compound; space group; system; method; remark; result; measured
ZrRhSbSe5; No. 6; -; r2SCAN+rVV10; -; formation enthalpy -0.84 eV per atom; -
CuLiNaOF2; No. 1; -; DFT-r2SCAN; -; atomic volume 10.8 Å³ per atom; -
manganese scandium sulfide Mn2Sc2S5; No. 12; -; r2SCAN+rVV10; -; "maximum local moment m_max 4.29 μB; volume magnetization μ_0M 0.00 T; energy gain of the FM state over the most stable alternative spin configuration -24 meV per magnetic atom"; -
gadolinium tantalum oxide GdTa3O9; No. 11; -; DFT-r2SCAN; the magnetic order is undecided; magnetic moment per atom 0.00 μ_B/atom; -
titanium fluoride TiF4; No. 139; -; r2SCAN+U+rVV10; -; magnetic moment per atom 0.00 μ_B/atom; -
Nb5HfSc3ZnN10; No. 20; -; DFT-r2SCAN; -; magnetic moment per atom 0.00 μ_B/atom; -
Li2MnSiO4; Pmn21; -; DFT-HSE06; -; "computed smallest direct band-gap energy E_g,dir 4.93 eV; crystallographic density D_x 3.18 g/cm3; E_compound − E_competing phases -28 meV per atom"; -
CsInO2; R-3m; -; DFT-r2SCAN; -; bulk modulus B_0 95 GPa; -
Ti6Mo2Mn11; P-6m2; -; DFT-r2SCAN; -; "maximum local moment m_max 2.77 μB; volume magnetization μ_0M 0.00 T; magnitude of the spin polarisation of the Fermi-level density of states 0.00 %"; -
thortveitite-type In2Si2O7; -; -; AFQMC on the volume (with the RPA's size correction); -; "V_0 (AFQMC) 11.93 Å³ per atom; relative AFQMC correction to the equilibrium volume -0.5 %; bulk modulus from auxiliary-field quantum Monte Carlo 175 GPa"; volume 11.89 Å³/atom (300 K, diffraction)
copper titanium oxide Cu2TiO4; No. 10; -; DFT-r2SCAN; -; computed electronic band gap 0.24 eV; -
lithium aluminum hydride LiAlH4; No. 13; -; DFT-r2SCAN; -; "shear modulus G 32 GPa; modulus of elasticity 75 GPa"; -
magnesium gallium nitride Mg3Ga2N4; No. 15; -; DFT-r2SCAN; -; magnetic moment per atom 0.00 μ_B/atom; -
copper palladium telluride CuPdTe3; No. 164; -; DFT-r2SCAN; -; formation enthalpy -0.23 eV per atom; -
ruthenium silicide RuSi3; No. 1; -; DFT-r2SCAN; -; formation enthalpy -0.33 eV per atom; -
Ga3AlO3; C2/m; -; DFT-r2SCAN; -; atomic volume 12.4 Å³ per atom; -
scandium zirconium tantalum carbide ScZrTa3C5; No. 160; -; DFT-r2SCAN; -; formation enthalpy -0.84 eV per atom; -
zirconium fluoride ZrF4; No. 67; -; r2SCAN+rVV10; -; formation enthalpy -3.98 eV per atom; ZrF4 (C2/c): formation enthalpy -1910 kJ/mol
titanium tantalum vanadium nitride Ti2TaVN6; No. 31; -; DFT-r2SCAN; -; atomic volume 9.2 Å³ per atom; -
calcium iron silicide CaFeSi; No. 187; -; DFT-r2SCAN; -; "crystallographic density D_x 3.24 g/cm3; E_compound − E_competing phases 260 meV per atom; cohesion energy 3.96 eV per atom"; -
BaMgO2; P3121; (02-21) surface; DFT-r2SCAN; -; surface energy γ 1.10 J/m²; -
ScH6P3O12; No. 161; -; DFT-HSE06; -; computed electronic band gap 7.60 eV; -
Mn2GaAl; P4/mmm; -; DFT-r2SCAN; -; bulk modulus B_0 101 GPa; -
NbWMn4AlSi; R3m; -; r2SCAN+rVV10; -; atomic volume 12.4 Å³ per atom; -